GGA-PBE predicts that HfZrSi8C10 (space group Cm) has a density of 4.429 g/cm³, a mean distance to the nearest neighbour of 1.918 Å, a lattice constant a of 5.473 Å, a lattice constant b of 16.29 Å, a lattice constant c of 5.473 Å and a β of the conventional cell of 109.2 °.
PBEsol0 gives FeSi-type RuSi (remark: doubtful: the step to a band edge, which was taken from another method's bands, may not hold here) a calculated band gap of 1.35 eV. In experiments on RuSi (P213), the band gap is 0.31 eV (activated resistivity).